First-principles data

Formula & Symmetry & Case & measured & Method & Remark & Result \\
\hline
Al4PAs3 & Amm2 & - & - & GGA-PBEsol & - & theoretical density 3.398 g/cc; ⟨d_NN⟩ 2.416 Å; a 3.978 Å; unit cell dimension b 7.952 Å; lattice parameter c 11.24 Å; average distance from the Al site to its 4 nearest neighbors 2.435 Å \\
ReSSe & - & 2D sheet & - & DFT-LDA & - & E_vac − E_F 4.62 eV \\
AgNO2 & Imm2, no. 44 & +1.2% uniaxial strain along [100] & - & r2SCAN+D3(BJ) & without LO-TO splitting & maximum zone-center phonon frequency (no LO-TO splitting) 1321 1/cm \\
LaYAl2O6 & P4/mmm, no. 123 & - & - & GGA-PBEsol & - & hole eff. mass (directional harmonic avg.) 1.314 m_0 \\
PbTi2HfO6 & P4/mmm, no. 123 & - & - & optB88-vdW & - & calculated bandgap 0.00 eV \\
Na2F3 & R-3c & - & - & PET-MAD-S 1.6 (machine-learned potential) & - & volume per atom 13.6 Å³ per atom \\
SnC2O6 & C222 & - & - & GGA-PBE & - & hole eff. mass (directional harmonic avg.) 2.507 m_0 \\
HfZrSiGeTe8 & - & 2D sheet, +2% uniaxial strain along a shortest lattice vector & - & HSE06@PBE & - & calculated bandgap 1.36 eV \\
IrCoNi2Si4 & Pm, no. 6 & - & - & GGA-PBE & - & density of states within about 0.2 eV of the Fermi energy 0.354 states/eV per atom \\
HInO2 & Pa-3, no. 205 & - & HInO2 (Pmn21): volume 9.80 Å³/atom (diffraction) & GGA-PBEsol & - & volume per atom 9.4 Å³ per atom \\
CdZnS2 & P3m1, no. 156 & +2.4% biaxial strain in the (10-10) plane, other dimensions held & - & r²SCAN & - & calculated bandgap 1.53 eV \\
WTi3O8 & C2/m, no. 12 & +2% biaxial strain in the (001) plane, other dimensions held & - & r²SCAN & - & magnetization M 0.17 Bohr magnetons per atom \\
wurtzite AlAs & - & +3% biaxial strain in the (0001) plane & unstrained AlAs (F-43m): volume 22.67 Å³/atom (diffraction) & GGA-PBE & - & volume per atom 24.7 Å³ per atom \\
MnZnS2 & P-3m1, no. 164 & on the lattice of MnZnSe2 & - & optB88-vdW & - & magnetization M 1.25 Bohr magnetons per atom \\
NbTi3Si2Ge2 & Pmmm, no. 47 & - & - & GGA-PBEsol & - & volume per atom 15.2 Å³ per atom \\
Ga4AsSb3 & P-43m, no. 215 & - & - & revPBE+D3(BJ) & doubtful & density of states within about 0.2 eV of the Fermi energy 0.015 states/eV per atom \\
MoSSe & P-3m1, no. 164 & - & - & rSCAN & doubtful: it includes the strain energy of another functional's geometry & enthalpy of formation -0.85 eV per atom \\
HMnO2 & Pnma, no. 62 & - & - & r²SCAN & - & largest single-site spin moment (m_max) 3.135 μB \\
Sn3GeO8 & Immm, no. 71 & +0.5% biaxial strain in the (100) plane & - & GGA-PBEsol & - & hole eff. mass (directional harmonic avg.) 1.383 m_0; E_strained − E_unstrained 0.414 meV atom⁻¹; avg. in-plane stress (+ = tension) 1.478 GPa \\
HgY & Pm-3m, no. 221 & - & - & MACE-MPA-0 (machine-learned potential) & - & modulus of rigidity (Hill average) 23.63 GPa; Hill Young's modulus E_H 62.99 GPa; c11 83.22 GPa; c12 52.51 GPa; c44 31.56 GPa; ν_H 0.333 \\
Mg2SSe & P-4m2, no. 115 & +1.6% uniaxial strain along [001], other dimensions held & - & SevenNet-l3i5 (machine-learned potential) & - & E_strained − E_unstrained 1.234 meV atom⁻¹; uniaxial stress σ (positive in tension) 0.991 GPa \\
VCoSi & Pnma, no. 62 & -3% biaxial strain in the (100) plane & unstrained VCoSi (Pnma): volume 12.23 Å³/atom (293 K, diffraction) & CHGNet 0.3.0 (machine-learned potential) & - & volume per atom 11.9 Å³ per atom \\
Sc3InN4 & C2/m, no. 12 & C2/m order with 46% unlike pairs & - & GGA-PBEsol & - & volume per atom 11.5 Å³ per atom \\
T2-Ta5B2Si & I4/mcm & - & - & GGA-PBEsol & - & volume per atom 13.8 Å³ per atom \\
AlSn & C2/m, no. 12 & - & - & GGA-PBE & - & enthalpy of formation 0.15 eV per atom \\
In6Sn & C2/m, no. 12 & - & - & MACE-MPA-0 (machine-learned potential) & doubtful: it relaxed to a cell whose proportions differ from the given one's by over 8% & volume per atom 27.3 Å³ per atom \\
MgZnO2 & P3m1, no. 156 & -3% uniaxial strain along [11-20] & - & GGA-PBEsol & - & E_strained − E_unstrained 4.337 meV atom⁻¹; uniaxial stress σ (positive in tension) -3.827 GPa \\
Fe2NiB & I-4, no. 82 & +0.5% biaxial strain in the (001) plane & - & GGA-PBEsol & - & a 8.444 Å; lattice parameter c 4.131 Å; theoretical density 8.172 g/cc; ⟨d_NN⟩ 2.099 Å; shortest Ni nearest-neighbour distance 2.070 Å; longest Ni–neighbour distance in the first coordination sphere 2.652 Å \\
TaGe & F-43m, no. 216 & - & - & GGA-PBE & - & volume per atom 25.2 Å³ per atom \\
AlTaN2O & C2/m, no. 12 & +1.6% biaxial strain in the (001) plane & - & LAK & - & calculated minimum direct band gap 2.065 eV \\
SrCaHfZrO6 & F-43m, no. 216 & at 3 GPa & - & GGA-PBEsol & doubtful & hole eff. mass (directional harmonic avg.) 1.219 m_0 \\
In2GaAlSe6 & P-6m2, no. 187 & - & - & PBE+D3 & - & enthalpy of formation -0.50 eV per atom \\